First-principles data

Calculations on ZrSSe [P6₃mc, no. 186] with PBE+D3(BJ) yield a mass density of 4.911 g/cm3, an average nearest-neighbor distance ⟨d_NN⟩ of 2.610 angstrom, a lattice parameter along the a axis of 3.599 angstrom and a mean Zr-site bond distance (CN = 6) of 2.636 angstrom.
With PBEsol, we obtain for Li₈SnO₆ (octalithium stannate) [P6₃cm, no. 185] a mass density of 3.026 g/cm3, an average nearest-neighbor distance ⟨d_NN⟩ of 1.946 angstrom, a lattice parameter along the a axis of 5.633 angstrom, a c-axis lattice parameter of 10.79 angstrom and a mean Sn-site bond distance (CN = 4) of 1.965 angstrom.
In the lab, Ti (α (hcp), P63/mmc) at ambient pressure shows a density of 4.54 g/cm³ (293 K). Calculations on Ti [Fm-3m] (at 2 GPa) with PBE yield a mass density of 4.651 g/cm3, an average nearest-neighbor distance ⟨d_NN⟩ of 2.891 angstrom and a shortest interatomic distance involving Ti of 2.891 angstrom.
Calculations on Mn₃TiO₆ [R3, no. 146] with PBE yield a mass density of 4.869 g/cm3, an average nearest-neighbor distance ⟨d_NN⟩ of 1.940 angstrom, a lattice parameter along the a axis of 5.064 angstrom, a c-axis lattice parameter of 14.22 angstrom and a mean Mn-site bond distance (CN = 6) of 2.081 angstrom.
With PBE, we obtain for NiFeC₂O₆ [R3̄, no. 148] (remark: not the ground state) a mass density of 4.071 g/cm3, an average nearest-neighbor distance ⟨d_NN⟩ of 1.464 angstrom, a lattice parameter along the a axis of 4.681 angstrom, a c-axis lattice parameter of 15.12 angstrom and a mean Fe-site bond distance (CN = 6) of 2.141 angstrom.
Experiment gives unstrained Pt7Cu (kitagohaite, Ca7Ge type, Fm-3m) a density of 19.958 g/cm³ (calculated from X-ray cell). Calculations on Pt₇Cu [Fm3̄m, no. 225] (uniaxial [110] strain of -0.5%) with PBEsol yield a mass density of 20.29 g/cm3, an average nearest-neighbor distance ⟨d_NN⟩ of 2.732 angstrom, a smallest first-neighbour distance of platinum of 2.732 angstrom, a maximum distance from Pt to its first-shell neighbors of 2.748 angstrom and an average lateral strain of 0.169 %.
With PBE, we obtain for VZrBa₂O₆ [P4/mmm, no. 123] a mass density of 6.195 g/cm3, an average nearest-neighbor distance ⟨d_NN⟩ of 2.177 angstrom, a lattice parameter along the a axis of 5.771 angstrom, a c-axis lattice parameter of 4.127 angstrom and a mean Zr-site bond distance (CN = 6) of 2.101 angstrom.
Calculations on ordered Ta₀.₅Nb₀.₅N [Imm2, no. 44] with PBE yield a mass density of 11.46 g/cm3, an average nearest-neighbor distance ⟨d_NN⟩ of 2.235 angstrom, a lattice parameter along the a axis of 2.956 angstrom, a unit-cell parameter b of 5.782 angstrom, a c-axis lattice parameter of 5.119 angstrom and a mean Nb-site bond distance (CN = 6) of 2.238 angstrom.
Calculations on HfSi3O8 [P3m1] with LDA yield a mass density of 2.774 g/cm3, an average nearest-neighbor distance ⟨d_NN⟩ of 1.631 angstrom, a lattice parameter along the a axis of 5.412 angstrom, a c-axis lattice parameter of 9.223 angstrom and a mean Hf-site bond distance (CN = 4) of 1.891 angstrom.
Calculations on InSc₂YN₄ [P2/m, no. 10] with PBEsol yield a mass density of 5.889 g/cm3, an average nearest-neighbor distance ⟨d_NN⟩ of 2.274 angstrom, a lattice parameter along the a axis of 5.623 angstrom, a unit-cell parameter b of 3.275 angstrom, a c-axis lattice parameter of 5.692 angstrom and an interaxial angle β in the conventional cell of 109.9 °.
With r²SCAN, we obtain for ordered Hf₀.₅Zr₀.₅O₂ [R3̄m, no. 166] a mass density of 8.540 g/cm3, an average nearest-neighbor distance ⟨d_NN⟩ of 2.181 angstrom, a lattice parameter along the a axis of 3.580 angstrom, a c-axis lattice parameter of 35.08 angstrom and a shortest interatomic distance involving Zr of 2.197 angstrom.
With PBEsol, we obtain for InGaCu₂O₄ [P3̄m1, no. 164] a mass density of 6.338 g/cm3, an average nearest-neighbor distance ⟨d_NN⟩ of 1.899 angstrom, a lattice parameter along the a axis of 3.138 angstrom, a c-axis lattice parameter of 11.54 angstrom and a mean In-site bond distance (CN = 6) of 2.146 angstrom.
With LDA, we obtain for GaSc₃O₆ [R32, no. 155] (R32 ordering, 50% unlike pairs) a mass density of 4.608 g/cm3, an average nearest-neighbor distance ⟨d_NN⟩ of 2.007 angstrom, a lattice parameter along the a axis of 5.198 angstrom and a c-axis lattice parameter of 27.78 angstrom.
When OsSi (P213) is measured, the density is 13.71 g/cm³ (FeSi type) and a = 4.729 Å. Calculations on B20 osmium monosilicide with PBE yield a mass density of 13.22 g/cm3, an average nearest-neighbor distance ⟨d_NN⟩ of 2.391 angstrom, a lattice parameter along the a axis of 4.787 angstrom and a mean Os-site bond distance (CN = 13) of 2.740 angstrom.
Calculations on ZrPdP₂ [P4/nmm, no. 129] with PBE yield a mass density of 6.699 g/cm3, an average nearest-neighbor distance ⟨d_NN⟩ of 2.606 angstrom, a lattice parameter along the a axis of 3.739 angstrom, a c-axis lattice parameter of 9.206 angstrom and a mean Pd-site bond distance (CN = 8) of 2.578 angstrom.
Calculations on Zn₅Hg₂S₆Se [R3m, no. 160] with PBE yield a mass density of 5.286 g/cm3, an average nearest-neighbor distance ⟨d_NN⟩ of 2.398 angstrom, a lattice parameter along the a axis of 3.965 angstrom, a c-axis lattice parameter of 69.20 angstrom and a mean Hg-site bond distance (CN = 4) of 2.581 angstrom.